Calculated properties

crystal	symmetry	system	method	remark	result	measured
lithium nitrate	R3m	-	DFT-PBE	-	lowest zone-center optical phonon frequency (negative if imaginary) -137.2 cm⁻¹; mean electronic dielectric constant ε∞ 2.270; directionally averaged long-wavelength refractive index 1.507; Δn (ne − no) -0.250	LiNO3 (R-3c): refractive index = 1.729 (powder, at 589 nm, in the basal plane, grain immersion in white light)
anti-CdI2-type tantalum hemicarbide	-	-1.5% biaxial strain in the (0001) plane	PET-MAD-S 1.6 (machine-learned potential)	-	lowest zone-center optical phonon frequency (negative if imaginary) 114.3 cm⁻¹	-
PtPdSi2	Pm	-	PET-OMat-S (machine-learned potential)	-	lowest zone-center optical phonon frequency (negative if imaginary) 37.84 cm⁻¹	-
In3P2Sb	I-4m2	-	TPSS	-	lowest zone-center optical phonon frequency (negative if imaginary) 41.98 cm⁻¹	-
ZrGa2-type TiAl2	-	-3.6% biaxial strain in the (001) plane	EAM (force field)	-	lowest zone-center optical phonon frequency (negative if imaginary) 189.9 cm⁻¹	-
ordered PbS0.2Te0.8	I4/mmm	-	PET-MAD-S 1.6 (machine-learned potential)	-	lowest zone-center optical phonon frequency (negative if imaginary) -103.2 cm⁻¹	-
ordered Zr0.5Hf0.5O2	P-4m2	+2.4% uniaxial strain along [110]	DFT-PBE	-	lowest zone-center optical phonon frequency (negative if imaginary) -34.19 cm⁻¹; mean electronic dielectric constant ε∞ 5.275	-
Ga2Si2O7	Fd-3m	at 6 GPa	DFT-PBEsol	-	lowest zone-center optical phonon frequency (negative if imaginary) -96.31 cm⁻¹; mean electronic dielectric constant ε∞ 4.273; directionally averaged long-wavelength refractive index 2.067; Δn (ne − no) 0.000	-
Ga6Sb5As	P3m1	-	MACE-MPA-0 (machine-learned potential)	-	lowest zone-center optical phonon frequency (negative if imaginary) 28.66 cm⁻¹	-
Pd3Ni3Cd2N2	P4mm	-	MACE-MPA-0 (machine-learned potential)	doubtful: it relaxed to a cell whose proportions differ from the given one's by over 8%	lowest zone-center optical phonon frequency (negative if imaginary) 48.37 cm⁻¹	-
BiSbI6	-	freestanding sheet	PET-OMAD-S (machine-learned potential)	-	lowest zone-center optical phonon frequency (negative if imaginary) 23.22 cm⁻¹	-
BaAgTeF	P4/nmm	-	DFT (LDA)	-	lowest zone-center optical phonon frequency (negative if imaginary) 30.67 cm⁻¹; mean electronic dielectric constant ε∞ 6.824; directionally averaged long-wavelength refractive index 2.612	-
LaMnPb2	I4/mmm	-	PET-OMat-S (machine-learned potential)	not the ground state	lowest zone-center optical phonon frequency (negative if imaginary) 41.78 cm⁻¹	-
rutile tin dioxide	-	+1% biaxial strain in the (001) plane	DFT-PBE	-	lowest zone-center optical phonon frequency (negative if imaginary) 117.3 cm⁻¹	-
ZrSnSe4	P-4m2	-	PET-MAD-S 1.6 (machine-learned potential)	-	lowest zone-center optical phonon frequency (negative if imaginary) 46.73 cm⁻¹	-
Hf2WMoO8	Cmmm	-	PET-OMat-S (machine-learned potential)	-	lowest zone-center optical phonon frequency (negative if imaginary) 76.40 cm⁻¹	-